BaPdGe3 (barium palladium germanide) (#107), external pressure of 2 GPa by DFT-LDA -> D(E) averaged from about 0.2 eV below to about 0.2 eV above EF 0.358 states/eV per atom
half-Heusler NbRuSb by PET-MAD-S 1.6 (machine-learned potential) -> lattice thermal conductivity at 300 K, averaged over x, y and z 17.17 W/m·K, lattice thermal conductivity (κxx + κyy + κzz)/3 at 300 K with one isotope per element 17.59 W/m·K
Zr-Pd-Au compound ZrPd3Au2 (#65), (001)-plane biaxial strain: -2% by GGA-PBEsol -> V/N 15.8 Å³ per atom
Ta-Pd compound TaPd (#123) by PET-OMAD-S (machine-learned potential) (remark: without LO-TO splitting) -> highest optical phonon frequency at Γ 174 cm⁻¹
In2Ga4PAs5 (Pmm2) by SevenNet-l3i5+D3(BJ) (machine-learned potential) -> V/N 24.2 Å³ per atom
Se1 Te5 Zn6 (#156) by r²SCAN -> conduction-band effective mass 0.16 m0
La-Rh-Ag compound La2Rh2Ag (#10), (001)-plane biaxial strain: +1.2% by HSE12s -> V/N 24.2 Å³ per atom
ScHfCu4 (P4/mmm) by r²SCAN -> density 8.902 g/cc, mean nearest-neighbour (NN) spacing 2.654 Å, lattice parameter a 3.279 Å, lattice parameter c 8.286 Å, mean Cu-site bond distance (CN = 10) 2.706 Å
TaP (I41md), +1.6% biaxial strain in the (001) plane, other dimensions held by DFT-LDA -> strain energy Es 13.31 meV atom⁻¹, average in-plane stress (tensile positive) 8.464 GPa
ZrVI6 (zirconium vanadium iodide) (#162) by HSE06+D3(BJ) (remark: not the ground state) -> ΔEf -1.38 eV atom⁻¹
Ge1 Si3 Ti1 Zr1 (#5) by optB88-vdW -> D(E) averaged from about 0.2 eV below to about 0.2 eV above EF 0.359 states/eV per atom
BaSBr (Immm) by PET-OMAD-S+D3(BJ) (machine-learned potential) -> frequency of the lowest Γ-point optical mode (negative values denote imaginary frequencies) 46.93 cm⁻¹, lattice thermal conductivity at 300 K, averaged over x, y and z 2.183 W/m·K, lattice thermal conductivity (κxx + κyy + κzz)/3 at 300 K with one isotope per element 2.190 W/m·K
HgZn5S4Se2 (P3m1) by Stillinger-Weber (force field) -> incompressibility 81 GPa
Fr4K2IBr5 (Cm) by GGA-PBEsol -> polycrystalline shear modulus in the Voigt-Reuss-Hill approximation 5.60 GPa, E_Hill 14.57 GPa, maximum zone-centre phonon frequency ω_max of the modelled cell 120.9 cm⁻¹, ΔE_mix vs. P-3m1 Fr2KI3 and P-3m1 Fr2KBr3 2.605 meV atom⁻¹, Poisson's ratio (Hill) 0.302, longitudinal wave velocity of the polycrystalline aggregate 2.084 km/s
VFeB2 (vanadium iron boride) (#38), external pressure of 10 GPa by GGA-PBEsol -> net magnetic moment μ 0.40 Bohr magnetons per atom
hafnia (#137), (100)-plane biaxial strain: +2.4% by HSE -> calculated direct band gap 6.341 eV, strain energy Es 10.20 meV atom⁻¹, average in-plane stress (tensile positive) 6.077 GPa [lab value: unstrained HfO2 (monoclinic, P21/c): smallest direct gap 5.61 eV (powder, 300 K, diffuse reflectance)]
Cs-K-Au-Bi compound CsK2Au3Bi2 (#166) by GGA-PBEsol -> c13 14.54 GPa, c33 35.37 GPa, c44 14.43 GPa, Poisson's ratio (Hill) 0.274, longitudinal wave velocity of the polycrystalline aggregate 2.102 km/s, transverse elastic wave velocity in the polycrystal 1.173 km/s
K2 Sb1 Te4 Y1 (#10) by revPBE0 -> calculated direct band gap 2.466 eV
CaHfO3 (Cmcm) by GGA-PBEsol -> V/N 12.3 Å³ per atom
Al1 F4 Ga3 Se4 (#156) by r2SCAN+D3(BJ) -> V/N 21.3 Å³ per atom
PdNi3Si2 (palladium nickel silicide) (#99) by MACE-MPA-0 (machine-learned potential) -> c44 50.70 GPa, Poisson's ratio (Hill) 0.381, longitudinal wave velocity of the polycrystalline aggregate 5.589 km/s, transverse elastic wave velocity in the polycrystal 2.449 km/s, θD from elastic constants 358.1 K
Al2 As1 P1 (#26), ε_[100] = +1.5%, uniaxial by PET-OMat-S (machine-learned potential) -> V/N 22.3 Å³ per atom
C2 Cs2 Mg1 O6 (#166) by AM05 -> conduction-band effective mass 0.63 m0
Ni2 O5 S7 Ta4 (#38) by GGA-PBEsol (remark: doubtful) -> DOS spin polarization near EF -18.12 %